Simulation summary

Crystal  Symmetry  Theory  Result  lab value
Sc<sub>2</sub>RbNTe<sub>2</sub>  P4/mmm, #123  r2SCAN  magnetic moment 0.00 μB/atom  -
Re4Tc  R-3m  time-dependent LDA  position of the main maximum of −Im(1/ε) in TD-DFT 28.3 eV  -
Nb<sub>6</sub>GeSb(201)  Pm-3, #200  r2SCAN  specific surface energy 2.09 J m⁻²  -
Li<sub>4</sub>Na<sub>2</sub>Br<sub>3</sub>Cl<sub>3</sub>  P3m1, #156  TASK  calculated TASK lowest direct band gap minus fundamental band gap 0.00 eV  -
TiCaN<sub>2</sub>  P4/nmm, #129  r2SCAN  volume per atom 13.4 Å3/atom  TiCaN2 (Pmmn): volume 13.41 Å³/atom (293 K, diffraction)
LiSr2Ge3  P6/mmm  r2SCAN  solar absorptance α<sub>s</sub> (flat surface) 61 %; plasmonic quality factor −ε<sub>1</sub>/ε<sub>2</sub> at 250 nm 0.24; reflectance at 250 nm 43 %; visible light transmittance of a film 10 nm thick 33 %; ΔR between polarizations at 250 nm 22 points; ω<sub>p</sub>,mid/ω<sub>p</sub>,max (principal values) 0.46  -
K2MgSnSe4  I-42m  r²SCAN+rVV10  volume per atom 27.5 Å3/atom  -
Li3Ge4Br11  P-1  r²SCAN+D4  calculated band gap 2.45 eV  -
LiNiN  P4/mmm  r²SCAN+rVV10  photon-energy span of the hyperbolic band 0.00 eV; C* value in CIELAB colour space 5; L* colour parameter 73; CIELAB red–green component 3; CIE b* 3; minimum ħω_p over polarizations 2.26 eV  -
VHgO<sub>3</sub>  P-1, #2  r²SCAN, of the electrons alone, at long wavelengths  refraction index 2.373; birefringence 0.454  -
InHg<sub>2</sub>KO<sub>4</sub>  C2/m, #12  r2SCAN  calculated band gap 1.57 eV  -
γ-NH<sub>4</sub>Br  -  the Bethe-Salpeter equation for an X-ray absorption spectrum (on r²SCAN's bands)  BSE-calculated cross-section σ at the first peak of the nitrogen K-edge NEXAFS spectrum 11.596 Mb  -